| Compound | Space group | Theory | Result | experiment |
|---|---|---|---|---|
| LuTlTe<sub>2</sub> | R-3m | r2SCAN+rVV10 | bulk elastic modulus 38 GPa | - |
| Re<sub>2</sub>Tm<sub>5</sub>O<sub>12</sub> | C2/m | PBE | ΔE<sub>f</sub> -2.95 eV/atom | - |
| In<sub>2</sub>BaAs<sub>2</sub> | P2/m | r2SCAN+rVV10 | volume per atom 29.5 A^3/atom | - |
| PtCs<sub>3</sub>I | R3c | r2SCAN+rVV10 | net magnetization 0.00 μB/atom | - |
| LaAc3Fe4O12 | Im-3m | HSE06 | net magnetization 0.00 μB/atom | - |
| NdAsS | Pnma | PBE | ΔE<sub>f</sub> -1.58 eV/atom | - |
| M'-type TaYO<sub>4</sub> | - | r²SCAN | computed band gap 4.57 eV | optical gap 5.1 eV (at an unstated temperature, from absorption and luminescence, on a powder) |
| ordered Cs<sub>2</sub>CdBr<sub>1.5</sub>Cl<sub>2.5</sub> | Pm | r²SCAN | volume per atom 39.0 A^3/atom | - |